Q: What does r2SCAN+U with independent particles and r2SCAN+U's gap give for Li2CrVO4 (C2/m) (gap: own, wavelength: 589, thickness: 500)?
A: The high-frequency dielectric constant ε∞ in the independent-particle approximation is 5.07.

Q: What does r2SCAN+rVV10 give for NaMg₂PCl₂ (P3̄m1, no. 164)?
A: The volume per atom is 23 Å^3/atom.

Task: estimate the r2SCAN meta-GGA result for Ba₂CuReO₆ (Imm2, no. 44).
Answer: volume per atom 14 Å^3/atom

Task: estimate the GGA-PBEsol result for Bi₂GeTe₄ (R3̄m, no. 166).
Answer: net magnetic moment μ 0.0 μB/atom

Q: What does GGA-PBE give for YOs₂P₂ (I4/mmm, no. 139)?
A: The calculated band gap is 0.0 eV.

Task: estimate the r2SCAN meta-GGA result for RaGdMn2O5 (P4/mmm).
Answer: formation enthalpy -2.7 eV/atom

Q: What does r2SCAN+U give for CrVF₆ (R3̄, no. 148)?
A: The site magnetic moment (max.) is 2.43 μB, the magnetisation μ0M is 0.61 T and the E(lowest non-FM order) − E(FM) is 2 meV per magnetic atom.

Task: estimate the r2SCAN+U result for Li₂Mn₃CrO₈ (C2/m, no. 12).
Answer: net magnetic moment μ 0.5 μB/atom

Task: estimate the r2SCAN+U fit to orders, Monte Carlo result for NiCoO₃ (R3̄, no. 148) (transition: Curie).
Answer: Curie temperature from energy mapping 126 K

Q: What does r2SCAN meta-GGA give for MgGe₂F₆ (P2₁/c, no. 14)?
A: The net magnetic moment μ is 0.0 μB/atom.

Q: What does r2SCAN meta-GGA give for Ce₂Rh₃Si (R3̄m, no. 166)?
A: The volume per atom is 17 Å^3/atom.

Task: estimate the r2SCAN meta-GGA result for RuZn3 (Pm-3m).
Answer: net magnetic moment μ 0.0 μB/atom

Task: estimate the GGA-PBE result for MnBO₃ (R3̄, no. 148).
Answer: ρ_calc 4.14 g cm⁻³, formation energy with respect to competing phases 28 meV atom⁻¹ and cohesive energy of the solid 5.88 eV/atom

Task: estimate the r2SCAN+rVV10 result for SrMn₂P₂ (P3̄m1, no. 164).
Answer: net magnetic moment μ 0.0 μB/atom

Task: estimate the r2SCAN+U result for CrNb₂O₆ (P4₂/mnm, no. 136).
Answer: ρ_calc 5.52 g cm⁻³

Task: estimate the HSE06 hybrid DFT result for elpasolite dicesium sodium yttrium hexachloride.
Answer: formation enthalpy -2.3 eV/atom
In the lab, it shows a formation enthalpy of -2400 kJ/mol, or -2.5 eV/atom (ideal cryolite (elpasolite), cubic, single crystal, 298 K, solution calorimetry with thermochemical cycle).

Q: What does GGA-PBE give for Sr2FeRuO6 (I4/m)?
A: The calculated band gap is 0.1 eV.

Task: estimate the DFT-LDA result for ThSi2-type barium digermanide (I4₁/amd, no. 141) (compare: structure).
Answer: volume in the local-density approximation 26.23 Å^3/atom and LDA-calculated formation enthalpy ΔHf at 0 K -0.583 eV/atom
In experiments on it, the volume is 27.93 Å³/atom (diffraction).

Q: What does r2SCAN+U give for Be2MnF6 (I4/mmm)?
A: The formation enthalpy is -3.2 eV/atom.

Q: What does HSE06 hybrid DFT give for CsLaTa₂O₇ (P4/mmm, no. 123)?
A: The net magnetic moment μ is 0.0 μB/atom.

Q: What does HSE06 hybrid DFT give for K₂AgBi (Cmcm, no. 63)?
A: The volume per atom is 37 Å^3/atom.
Experiment gives K2AgBi (C2221) a volume of 35.01 Å³/atom (diffraction).

Q: What does DD-r2SCANH give for K₂MgCl₄ (I4/mmm, no. 139)?
A: The calculated band gap is 8.6 eV.

Q: What does r2SCAN meta-GGA give for NbAlB (Cmcm)?
A: The bulk modulus K is 192 GPa.

Q: What does r2SCAN meta-GGA give for LaPd2Si2 (I4/mmm)?
A: The calculated band gap is 0.0 eV.
In experiments on it, the band gap is 0 eV (a metal, no gap).

Q: What does r2SCAN+U give for MnO (P3)?
A: The calculated Eg^dir is 0.52 eV.

Q: What does r2SCAN+U+rVV10 give for FeCr2Br6 (Pnnm)?
A: The site magnetic moment (max.) is 3.59 μB, the magnetisation μ0M is 0.20 T and the E(lowest non-FM order) − E(FM) is -17 meV per magnetic atom.

Q: What does r2SCAN meta-GGA give for Ba₂CoSbO₆ (I4/mmm, no. 139)?
A: The ρ_calc is 6.84 g cm⁻³ and the cohesive energy of the solid is 5.04 eV/atom.

Task: estimate the r2SCAN0 result for sodium aluminum tetrafluoride (NaAlF₄) (Cmcm, no. 63).
Answer: calculated Eg^dir 10.56 eV, ρ_calc 3.01 g cm⁻³ and formation energy with respect to competing phases 1 meV atom⁻¹

Task: estimate the HSE06 hybrid DFT result for SiNF (Pca2₁, no. 29).
Answer: calculated Eg^dir 7.49 eV

Task: estimate the r2SCAN+rVV10 result for KMnP (P4/nmm, no. 129).
Answer: calculated Eg^dir 1.40 eV

Q: What does HSEsol give for Li₂BaSiSe₄ (P3₁21, no. 152)?
A: The net magnetic moment μ is 0.0 μB/atom.

Task: estimate the r2SCAN+D3 result for hexagonal BaZrSe3 (P63/mmc).
Answer: volume per atom 28 Å^3/atom